- Cd3BeS2Te2 [P3m1], at 6 GPa: PET-MAD-S 1.6 (machine-learned potential) volume 24 A^3/atom
- Cd2InPN4 [Pmn2_1]: PET-OMat-S (machine-learned potential) lowest ω_opt(Γ) (< 0 if imaginary) 70.29 cm^-1
- ordered Ge0.875Si0.125 [Cm]: r²SCAN volume 22 A^3/atom
- PtS [P4_2/m], -3% uniaxial strain along [110]: TPSSh theoretical band gap 0.9 eV; vs observed: unstrained PtS (P42/mmc): optical gap = 1.4 eV (at an unstated temperature, by diffuse reflectance)